First-principles data

When tetragonal MnCuSb (I-4m2, #119) is calculated with DFT-PBEsol, the lattice constant a is 4.240 Å and the lattice constant c is 5.935 Å.
When F_O in cubic antiperovskite potassium auride oxide (site fraction 1/7) is calculated with DFT-PBEsol, the lattice constant a is 5.203 Å, the mean distance from the doped site to its 6 nearest neighbours is 2.677 Å and the change in volume per atom is -0.110 %.
We ran DFT (LDA) on Si_Sb (next to 2 Al and 2 Ga) in tetragonal ordered Ga0.25Al0.75Sb (P-4m2, #115) (site fraction 1/16) and found that its lattice constant a is 4.288 Å, its lattice constant c is 12.22 Å, its mean distance from the doped site to its 4 nearest neighbours is 2.425 Å and its change in volume per atom is -1.632 %.
We ran DFT-PBEsol on tetragonal Li4NF (I4_1/a, #88) and found that its lattice constant a is 4.836 Å and its lattice constant c is 9.843 Å.
We ran DFT-PBE on Hf3CN2 (C2/m) and found that its lattice constant a is 10.73 Å, its lattice constant b is 3.237 Å, its lattice constant c is 9.146 Å, its density is 13.31 g/cm³, its mean distance to the nearest neighbour is 2.266 Å and its β of the conventional cell is 115.3 °.
When a (110) surface slab of iron rhodium (with a thickness of about 10 Å) is calculated with DFT-PBEsol, the lattice constant a is 2.974 Å, the lattice constant b is 4.207 Å, the mean distance to the nearest neighbour is 2.540 Å and the height between the outermost atoms is 8.505 Å.
When Pb_Tl in cubic thallium fluorosilicate (Fm-3m, #225) (site fraction 1/8) is calculated with DFT-PBEsol, the lattice constant a is 8.494 Å, the mean distance from the doped site to its 12 nearest neighbours is 2.991 Å and the change in volume per atom is 2.936 %.
When B_C in 2H-carborundum (+1.5% biaxial strain in the (0001) plane, 1/18 doping) is calculated with DFT-PBE, the lattice constant a is 3.136 Å, the lattice constant c is 5.107 Å, the mean distance from the doped site to its 4 nearest neighbours is 1.961 Å and the change in volume per atom is 0.713 %.
We ran DFT-r2SCAN on Te_As in tetragonal CdMgSi2As4 (I-4, #82) (site fraction 1/20) and found that its lattice constant a is 5.958 Å, its lattice constant c is 10.87 Å, its mean distance from the doped site to its 4 nearest neighbours is 2.749 Å and its change in volume per atom is 2.035 %.
When MoGe2 (Pnma) is calculated with DFT-PBEsol, the lattice constant a is 6.323 Å, the lattice constant b is 3.435 Å and the lattice constant c is 8.550 Å. As measured, it has a = 6.343, b = 3.451, c = 8.582 Å (diffraction, on the paper's own axes).
We ran DFT-PBE on hexagonal TiSiC2 (P6_3mc, #186) and found that its lattice constant a is 3.237 Å and its lattice constant c is 10.41 Å.
We ran DFT-PBE on La2NiS4 (I4/mmm) and found that its lattice constant a is 4.697 Å, its lattice constant c is 14.72 Å, its density is 4.751 g/cm³, its mean distance to the nearest neighbour is 2.626 Å and its shortest distance between two atoms is 2.349 Å.
When Ta2O5 (Pmmn) is calculated with DFT-PBE, the lattice constant a is 3.870 Å, the lattice constant b is 13.13 Å, the lattice constant c is 3.905 Å, the density is 7.398 g/cm³, the mean distance to the nearest neighbour is 1.923 Å and the shortest distance between two atoms is 1.884 Å. Measurements on Ta2O5 (phase not stated) find a density of 8.2 g/cm³ (printed as specific gravity).
We ran DFT-PBEsol on a (10-10) film of AuCuSn2 (about 7 Å thick) and found that its lattice constant a is 4.226 Å, its lattice constant b is 5.250 Å, its mean distance to the nearest neighbour is 2.638 Å and its height between the outermost atoms is 5.673 Å.
When Al substituting for Si (site 1 of 5) in Ge7Si5 (R3) (1 in 10) is calculated with DFT-r2SCAN, the lattice constant a is 6.793 Å, the lattice constant c is 19.58 Å, the mean distance from the doped site to its 4 nearest neighbours is 2.448 Å and the change in volume per atom is 0.971 %.
We ran DFT-PBEsol on Bi_Ge in tetragonal Si2CGe (P-4m2, #115) (25% Bi-doped) and found that its lattice constant a is 3.418 Å, its lattice constant c is 5.296 Å, its mean distance from the doped site to its 4 nearest neighbours is 2.640 Å and its change in volume per atom is 3.780 %.
When cubic TiZrBa2O6 (Fm-3m, #225) is calculated with DFT-PBEsol, the lattice constant a is 8.142 Å.
When trigonal ZrHf3S4Se4 (P3m1, #156) is calculated with PBE+D3(BJ), the lattice constant a is 7.337 Å, the lattice constant c is 5.913 Å, the density is 6.451 g/cm³, the mean distance to the nearest neighbour is 2.584 Å and the mean spacing of the layers is 5.913 Å.
When a two-dimensional structure of plumbous oxide is calculated with DFT-PBEsol, the lattice constant a is 3.972 Å, the mean distance to the nearest neighbour is 2.318 Å, the height between the outermost atoms is 2.389 Å and the mean distance from Pb to its 4 nearest neighbours is 2.318 Å.
When Cl_S in tetragonal Hf2Si2SeS (P4mm, #99) (site fraction 1/4) is calculated with DFT-PBE, the lattice constant a is 3.546 Å, the lattice constant c is 8.524 Å, the mean distance from the doped site to its 4 nearest neighbours is 2.744 Å and the change in volume per atom is 1.554 %.
We ran DFT-PBEsol on InGa2Al3P6 (P1) and found that its lattice constant a is 3.907 Å, its lattice constant b is 6.767 Å, its lattice constant c is 10.35 Å, its density is 3.416 g/cm³, its mean distance to the nearest neighbour is 2.371 Å and its mean distance from P to its 4 nearest neighbours is 2.394 Å.
When Br_S in NaCl-type scandium monosulphide (site fraction 1/16) is calculated with DFT-r2SCAN, the lattice constant a is 5.245 Å, the mean distance from the doped site to its 6 nearest neighbours is 2.835 Å and the change in volume per atom is 1.546 %.
We ran r2SCAN+D3(BJ) on monoclinic ordered InSe0.875S0.125 (Pm, #6) and found that its lattice constant a is 6.931 Å, its lattice constant b is 4.004 Å, its lattice constant c is 16.89 Å and its β of the conventional cell is 90.01 °.
We ran DFT-PBEsol on orthorhombic Ga3PAs2 (Imm2, #44) and found that its lattice constant a is 3.950 Å, its lattice constant b is 11.84 Å, its lattice constant c is 5.576 Å, its density is 4.966 g/cm³, its mean distance to the nearest neighbour is 2.387 Å and its shortest distance between two atoms is 2.355 Å.